Simulation summary

[MS-B86bl] CsCl-type calcium telluride, at 1.5 GPa (remark: doubtful: the gap is so narrow that the bands may be crossed or inverted): calculated direct gap Eg,dir = 0.121 eV
[DSH] ZnGaNO in Pca21, +3% uniaxial strain along [100]: calculated direct gap Eg,dir = 3.019 eV
[HSE] SnSrSb₂O₈ in C2/m, monoclinic: calculated direct gap Eg,dir = 3.415 eV
[PBE0@PBE] argutite (germanium dioxide): calculated direct gap Eg,dir = 4.179 eV; vs expt.: band gap = 4.68 eV (rutile, 10 K, optical absorption)
[DD-r2SCANH] C₆H₂Br₂N₂O in P2₁2₁2₁, orthorhombic, at 2 GPa: calculated direct gap Eg,dir = 3.849 eV
[GGA-PBEsol] NaLiZnO2 in P3m1, -3.6% uniaxial strain along [0001]: calculated direct gap Eg,dir = 1.683 eV
[HSE] PbSrBaF₆ in Imm2, orthorhombic, uniaxial [100] strain of +2%, laterally clamped: calculated direct gap Eg,dir = 6.770 eV, E_strain = 1.717 meV per atom, uniaxial stress σ (positive in tension) = 1.956 GPa
[HSE] AlBiO₃ in R3m, rhombohedral: calculated direct gap Eg,dir = 4.243 eV, hole effective mass mh* harmonically averaged over directions = 1.331 mₑ, median energy of optical excitations = 8.360 eV